Computed values

| formula | symmetry | case | method | remark | result | experimental value |
|---|---|---|---|---|---|---|
| TaPd | P4/mmm, #123 | - | BEEF-vdW | - | ΔE_f -0.23 eV atom⁻¹ | - |
| Al4PAsSb2 | R3m | - | PBEsol | - | ΔE_f -0.25 eV atom⁻¹ | - |
| Mn2CoIn | F-43m | -1.5% biaxial strain in the (111) plane | PBEsol | not the ground state; without LO-TO splitting | ω_max(Γ) 267 cm⁻¹ | - |
| Hf4Si2CN | P-3m1, #164 | - | r²SCAN-L | - | mean atomic volume 15.1 Å^3/atom | - |
| W3Mo | R-3m, #166 | - | HSE06 | - | ΔE_f 0.00 eV atom⁻¹ | - |
| CuNiIn3 | P3m1, #156 | using the PdNiIn3 cell parameters | PBEsol | - | bulk resistivity × MFP, c direction 20.27 10⁻¹⁶ Ω m² | - |
| Te | P3121, #152 | - | HSE03 | - | mean atomic volume 35.8 Å^3/atom | volume = 34.00 Å³/atom (diffraction) |
| AgGaGeSe4 | I-4 | - | r2SCAN | - | mean atomic volume 25.5 Å^3/atom | - |